Simulation summary

compound  space group  case  functional  remark  result  measured
RbKH2I4  I422  I422 order with 33% unlike pairs  GGA-PBEsol  -  energy per atom referenced to the I422-ordered phase with 100% unlike pairs -0.934 meV atom⁻¹  -
Y₂Se₃ (yttrium(III) selenide)  P3̄m1  shear strain of +2.25% between the [11̄00] and [0001] directions  HISS  -  absorption edge at α = 10 μm⁻¹ 3.050 eV; reflectivity R(λ = 589 nm) 25.59 %; real part of the complex refractive index at 589 nm 3.047; extinction coefficient k at 589 nm 0.000; real part of the complex refractive index at 193 nm 2.232; extinction coefficient k at 193 nm 2.133  -
KTlCl₄  I4₁/a  -  HSE12  -  calculated VBM–CBM gap 4.28 eV  -
In₂TiN₃  Cmmm  -  r²SCAN  -  density of states within about 0.4 eV of the Fermi energy 0.336 states/eV per atom  -
CdTiTeO₆  P3̄1c  -  r²SCAN  -  m_e* 0.77 m_e  -
Zr₂HgAl  P4/mmm  -  HSE06  -  V/N 20.0 A^3/atom  -
Cr3Si-type Nb₃Si  -  (001) biaxial strain, ε = -1.5%  HSE06  -  calculated VBM–CBM gap 0.00 eV  unstrained Nb3Si (Pm-3n): band gap 0 eV (a metal, no gap)
TiAlV₂Pd₁₂  I4/mmm  -  GGA-PBEsol  -  V/N 14.2 A^3/atom  -
Sr₂ZnPSb  Cmc2₁  at 4 gigapascals  EV93  -  median optical transition energy 3.310 eV  -
carbon dioxide-III  -  -  r²SCAN+D3(BJ)  -  calculated direct gap E_g,dir 7.773 eV  -
Al₂PAs  Pmn2₁  +1.2% [010] uniaxial strain  DD-r²SCANH  -  calculated VBM–CBM gap 2.45 eV  -
LaO₂  Fm3̄m  -  AM05  -  V/N 15.3 A^3/atom  -
TiNb₃S₈  P3̄m1  -  r²SCAN+rVV10  -  density of states within about 0.4 eV of the Fermi energy 0.500 states/eV per atom  -
NiPdSn₂S₆  Cm  keeping the PdPtSn₂S₆ lattice  rev-vdW-DF2  -  m_e* 0.45 m_e  -
BaPd₃Ni₂  P6/mmm  -  PET-OMat-S (machine-learned potential)  -  V/N 18.1 A^3/atom  -
NaTaF₆ (sodium hexafluorotantalate)  P4₂/mcm  -  r²SCAN  doubtful  m_e* 6.37 m_e  -
Nb2MoS8  C2/m  -  r²SCAN  -  density of states within about 0.4 eV of the Fermi energy 0.499 states/eV per atom  -
HfPt2Se5Te  P3m1  +1.5% biaxial strain in the (0001) plane  r²SCAN+rVV10  doubtful: the average over energy may be far from the value at the Fermi level itself, and can even change the other way  density of states within about 0.2 eV of the Fermi energy 0.105 states/eV per atom  -
ZrMo₂O₈ (zirconium molybdate)  C2/m  +0.8% [001] uniaxial strain  PET-MAD-S 1.6+D3(BJ) (machine-learned potential)  -  V/N 14.7 A^3/atom  unstrained ZrMo2O8 (C2/c): volume 13.00 Å³/atom (diffraction)
Sr₂CaBr₆  C2/m  -  PET-OMat-S+D3(BJ) (machine-learned potential)  -  E_f -2.39 eV atom⁻¹  -
CsRbRhCl₄Br₂  I4̄m2  -  PET-OMat-S (machine-learned potential)  -  shear modulus (VRH average) 4.84 GPa; Young's modulus (Voigt–Reuss–Hill average) 12.48 GPa; elastic constant C11 17.04 GPa; elastic constant C12 6.89 GPa; elastic constant C13 7.54 GPa; elastic constant C33 11.69 GPa  -
Nb₂BiS₆  C2/m  (001) biaxial strain, ε = -1.5%  r²SCAN  -  distance from niobium to the furthest atom in its first coordination sphere 2.514 angstrom; lattice strain perpendicular to the (001) planes 1.305 %  -
BaAgAlGa₂  Imm2  keeping the BaAgInGa₂ lattice  r²SCAN  -  average distance from each atom to its closest neighbor 2.882 angstrom; mean Al-site bond distance (CN = 4) 2.736 angstrom  -
V₄CdO₁₀  Amm2  -  GGA-PBEsol  -  V/N 14.7 A^3/atom  -
Ta₂NbMo₅  I4/mmm  -  r²SCAN  -  V/N 16.4 A^3/atom  -
BaHg2P2  P-3m1  -  PET-MAD-S 1.6 (machine-learned potential)  -  shear modulus (VRH average) 25.89 GPa; Young's modulus (Voigt–Reuss–Hill average) 66.85 GPa; elastic constant C11 107.2 GPa; elastic constant C12 29.15 GPa; elastic constant C13 34.42 GPa; elastic constant C33 74.23 GPa  -
PtCo₃Al  Imm2  -  PBEsol+DMFT  -  maximum PM-phase persistent d-shell moment 0.937 μB; maximum equal-time d-shell moment 1.665 μB; ratio of the quasiparticle effective mass to the band mass 2.366  -
YRu₃AlSn  P6/mmm  -  LDA  -  E_f -0.19 eV atom⁻¹  -
Ti₂Ge  I4/mcm  -  r²SCAN  -  V/N 16.1 A^3/atom  -
CrAu₂  Pnma  at 12 gigapascals  PBEsol+DMFT  -  maximum PM-phase persistent d-shell moment 4.213 μB; maximum equal-time d-shell moment 4.316 μB  -
CrAs2Se6  R3  -  rev-vdW-DF2  -  density of states within about 0.2 eV of the Fermi energy 0.517 states/eV per atom; max. atomic spin moment m_s 2.466 μB  -
Ir₃Al  I4/mcm  at 5 gigapascals  GGA-PBEsol  -  V/N 13.7 A^3/atom  -